First-principles data

monoclinic K<sub>2</sub>In<sub>2</sub>S<sub>3</sub>Te (C2), +1% isotropic strain within the (010) plane; DFT-PBEsol; calculated minimum direct band gap 1.770 eV
TaIr5 (C2/m); PET-OMat-S (machine-learned potential); heat of formation -0.36 eV per atom
orthorhombic BaSrRhH<sub>5</sub> (Imm2), ε_[100] = -2.4%, uniaxial; SevenNet-l3i5 (machine-learned potential); E<sub>strained</sub> − E<sub>unstrained</sub> 1.211 meV atom⁻¹; σ<sub>uniaxial</sub> (tensile > 0) -1.055 GPa
rhombohedral TaV<sub>2</sub>N<sub>3</sub> (R32); DFT-r2SCAN; lattice constant a 4.873 angstrom; lattice constant c 8.169 angstrom; calculated density 9.633 g/cc; average nearest-neighbor distance ⟨d<sub>NN</sub>⟩ 2.100 angstrom
orthorhombic Cd<sub>5</sub>Cu (Cmmm), pressurized to 8 GPa; DFT-r2SCAN; lattice constant a 4.154 angstrom; cell parameter along the b axis 12.37 angstrom; lattice constant c 4.165 angstrom; calculated density 9.710 g/cc; average nearest-neighbor distance ⟨d<sub>NN</sub>⟩ 2.874 angstrom; minimum first-shell distance around Cu 2.876 angstrom
cubic MgAg<sub>4</sub>Sn (F-43m); PET-OMat-S (machine-learned potential); isotropic aggregate V<sub>P</sub> 3.588 km s⁻¹; v<sub>t</sub> (polycrystal) 1.718 km s⁻¹; Debye temperature Θ<sub>D</sub> from the average sound velocity 211.2 K
HBr phase III (Cmc2<sub>1</sub>); DFT (LDA); cell volume per atom 18.4 Å³ per atom [lab value: volume = 23.36 Å³/atom (diffraction)]
hexagonal Kr (P6<sub>3</sub>/mmc), pressurized to 2 GPa; MS-B86bl; m<sub>h</sub>* (harmonic average over directions) 1.751 m_e